DFT results

Crystal; Symmetry; Case; Theory; Remark; Result; expt.
Sc₆Mg₂C; Fm3̄m, no. 225; -; DFT-HSE06; -; atomic volume 21.9 Å³/atom; -
Au₂YMg₂; I4/mmm, no. 139; -; DFT (LDA); without LO-TO splitting; maximum zone-center phonon frequency (no LO-TO splitting) 360 cm⁻¹; -
Si2CGe; Pmn21; -; GFN1-xTB (tight binding); -; density of electronic states g(E) within roughly 0.2 eV on either side of the Fermi level 0.078 states/eV per atom; -
TlRb₂NaCl₆; R3̄, no. 148; -; DFT-r2SCAN; -; "relative permittivity εr (electronic contribution, averaged over directions) 2.854; isotropically averaged refractive index n(λ → ∞) 1.689"; -
PtPd₃Ge₄; Pm, no. 6; -; PET-MAD-S 1.6 (machine-learned potential); without LO-TO splitting; maximum zone-center phonon frequency (no LO-TO splitting) 229 cm⁻¹; -
rock-salt GaN; -; -1% biaxial strain in the (111) plane; DFT-HSE06; -; atomic volume 9.2 Å³/atom; unstrained GaN (P63mc): volume 11.52 Å³/atom (diffraction)
YCsSe₂; R3̄m, no. 166; -; PET-OMAD-S (machine-learned potential); -; "lowest Γ-point phonon frequency excluding acoustic modes (imaginary reported as negative) 62.51 cm⁻¹; average κL at 300 K 2.574 W m-1 K-1; κ_lat ⊥ c at 300 K 2.872 W m-1 K-1; lattice thermal conductivity parallel to c (300 K) 1.977 W m-1 K-1; directionally averaged lattice thermal conductivity at 300 K without isotope scattering 2.587 W m-1 K-1"; -
CuCo₂Nb₃; P3̄m1, no. 164; +2% uniaxial strain along [11-20]; DFT-PBEsol; -; "density of electronic states g(E) within roughly 0.2 eV on either side of the Fermi level 0.857 states/eV per atom; elastic strain energy 3.544 meV atom⁻¹; uniaxial stress (+ tensile, − compressive) 4.004 GPa"; -
ScAuFr₂Br₂Cl₄; I4/mmm, no. 139; -; r2SCAN+SOC; -; atomic volume 33.1 Å³/atom; -
delafossite ScCuO₂; R3̄m, no. 166; -; PET-OMat-S (machine-learned potential); -; atomic volume 13.4 Å³/atom; volume 12.75 Å³/atom (diffraction)
In4GaP3Sb2; R3m; at 2 GPa; HISS; -; atomic volume 26.8 Å³/atom; -
HfTi4S10; C2/m; +1.6% biaxial strain in the (001) plane; r2SCAN+rVV10; without LO-TO splitting; maximum zone-center phonon frequency (no LO-TO splitting) 368 cm⁻¹; -
CdNi₂Sc₃; P4/mmm, no. 123; -; DFT-r2SCAN; -; atomic volume 17.6 Å³/atom; -
CsNO₂; C2, no. 5; -; SevenNet-0+D3(BJ) (machine-learned potential); without LO-TO splitting; maximum zone-center phonon frequency (no LO-TO splitting) 1288 cm⁻¹; -
CuRbCs₄O₂Te; P4/mmm, no. 123; on the lattice of Cs4RbCuO2Se; DFT-PBEsol; doubtful; static dielectric constant 10.1; -
Pt₆WV; P6̄m2, no. 187; -; PET-OMat-S (machine-learned potential); -; "arithmetic mean of the Voigt and Reuss shear moduli 93.48 GPa; Young's modulus (Voigt–Reuss–Hill average) 250.2 GPa; C11 397.4 GPa; C12 194.3 GPa; C13 179.7 GPa; C33 416.2 GPa"; -
ZnCaGe; F4̄3m, no. 216; -; DFT-PBEsol; -; compression modulus 55 GPa; -
Al₄In₃P₆As; R3m, no. 160; -; DFT-PBEsol; -; hole effective mass mh* harmonically averaged over directions 0.296 m₀; -
Cu3Sn4; C2/m; +1.12% shear strain between [100] and [010]; DFT-HSE06; -; "density of electronic states g(E) within roughly 0.2 eV on either side of the Fermi level 0.312 states/eV per atom; elastic strain energy 0.207 meV atom⁻¹; shear stress τ 0.304 GPa"; -
In₂Ag; Fm3̄m, no. 225; -; BEEF-vdW; -; "density of electronic states g(E) within roughly 0.2 eV on either side of the Fermi level 0.407 states/eV per atom; avg. Fermi velocity vF 11.70 10⁵ m/s; intraband plasma frequency ωp (isotropic average) 7.437 eV; ⟨ρλ⟩ (orientational average) 10.68 10⁻¹⁶ Ω m²"; -
SrBaTe₂; R3̄m, no. 166; -1.5% uniaxial strain along [11-20]; SG4; -; atomic volume 38.6 Å³/atom; -
Al3NP2; Imm2; at 15 GPa; DFT-HSE06; -; calculated min. direct gap 0.637 eV; -
Pt₂YCa; Amm2, no. 38; -; PET-MAD-S 1.6 (machine-learned potential); -; compression modulus 79 GPa; -
Sn₃Rh₃Zr₃Li₂Na; Imm2, no. 44; at 9 GPa; DFT-r2SCAN; without LO-TO splitting; maximum zone-center phonon frequency (no LO-TO splitting) 421 cm⁻¹; -